{"compound": "cubic CuIn", "space_group": "Pm-3m", "method": "GGA-PBEsol", "volume [Å^3/atom]": 16.8}
{"compound": "MgSiPAs", "space_group": "R3m", "system": "+3% biaxial strain in the (0001) plane", "method": "GGA-PBEsol", "volume [Å^3/atom]": 23.1}
{"compound": "SnSi5C6", "space_group": "C2", "system": "at 20 GPa", "method": "LDA", "volume [Å^3/atom]": 10.2}
{"compound": "hexagonal Er2TcCo3", "space_group": "P63/mmc", "method": "GGA-PBE", "volume [Å^3/atom]": 15.6}
{"compound": "orthorhombic TiSnO4", "space_group": "Cmmm", "method": "SevenNet-0+D3(BJ) (machine-learned potential)", "volume [Å^3/atom]": 11.5}
{"compound": "tetragonal TiNbN2", "space_group": "I41/amd", "method": "PET-OMat-S (machine-learned potential)", "volume [Å^3/atom]": 10.4}
{"compound": "tetragonal LaLuAl2O6", "space_group": "I-42m", "system": "-1% biaxial strain parallel to (001)", "method": "GGA-PBEsol", "volume [Å^3/atom]": 10.1}
{"compound": "CrSi", "space_group": "P213", "method": "CHGNet 0.3.0 (machine-learned potential)", "volume [Å^3/atom]": 12.1, "measured": "volume 12.33 Å³/atom (diffraction)"}
{"compound": "tetragonal ordered Ba0.5Ca0.5HfO3", "space_group": "P4/mmm", "system": "at p = 9 GPa", "method": "GGA-PBE", "volume [Å^3/atom]": 13.7}
{"compound": "monoclinic ordered Mg0.25Cd0.5Zn0.25O", "space_group": "Pm", "method": "RPBE", "volume [Å^3/atom]": 14.8}
{"compound": "orthorhombic ordered Mg0.4Zn0.6O", "space_group": "Imm2", "system": "-4.5% [100] uniaxial strain", "method": "rigid-ion Morse (force field)", "volume [Å^3/atom]": 11.7}
{"compound": "tetragonal LaPdGa6", "space_group": "P4/mmm", "method": "PET-OMAD-S (machine-learned potential)", "volume [Å^3/atom]": 18.7}
{"compound": "trigonal TiNbC", "space_group": "P3m1", "method": "GGA-PBE", "volume [Å^3/atom]": 13.6}
{"compound": "monoclinic YMn2O4", "space_group": "C2/c", "method": "SevenNet-l3i5 (machine-learned potential)", "remark": "not the ground state", "volume [Å^3/atom]": 13.5}
{"compound": "monoclinic ordered Hf0.25Ti0.75O2", "space_group": "Cm", "system": "-1% biaxial strain parallel to (100)", "method": "MACE-MPA-0+D3(BJ) (machine-learned potential)", "volume [Å^3/atom]": 12.6}
{"compound": "tetragonal tantalum metal", "space_group": "I4/mmm", "method": "LDA", "volume [Å^3/atom]": 17.5, "measured": "Ta (P-421m): volume 18.44 Å³/atom (295 K, diffraction)"}
{"compound": "monoclinic ordered Hf0.5Ti0.5O2", "space_group": "Pc", "system": "+1% [100] uniaxial strain", "method": "MACE-MPA-0+D3(BJ) (machine-learned potential)", "volume [Å^3/atom]": 10.9}
{"compound": "lonsdaleite silicon", "system": "-1% biaxial strain parallel to (10-10)", "method": "GGA-PBEsol", "volume [Å^3/atom]": 19.8, "measured": "unstrained Si (Fd-3m): volume 20.02 Å³/atom (298 K, diffraction)"}
{"compound": "trigonal Pb3SeTe2", "space_group": "P-3m1", "method": "PET-MAD-S 1.6 (machine-learned potential)", "volume [Å^3/atom]": 33.3}
{"compound": "monoclinic ordered WS0.75SeTe0.25", "space_group": "Cm", "system": "+0.8% [010] uniaxial strain", "method": "GFN1-xTB (tight binding)", "remark": "doubtful: it relaxed to a cell whose proportions differ from the given one's by over 8%", "volume [Å^3/atom]": 18.3}
{"compound": "monoclinic silicon dioxide", "space_group": "C2/c", "method": "non-SCC DFTB (tight binding)", "volume [Å^3/atom]": 13.9, "measured": "volume 17.22 Å³/atom (diffraction)"}
{"compound": "orthorhombic ordered TaW0.5Mo0.5Se4", "space_group": "Pmm2", "method": "r2SCAN+rVV10", "volume [Å^3/atom]": 21.5}
{"compound": "monoclinic PdNi3", "space_group": "C2/m", "method": "MEAM (force field)", "volume [Å^3/atom]": 12.1}
{"compound": "tetragonal In5GaP6", "space_group": "P-4m2", "system": "+2% [001] uniaxial strain", "method": "GGA-PBE", "volume [Å^3/atom]": 25.6}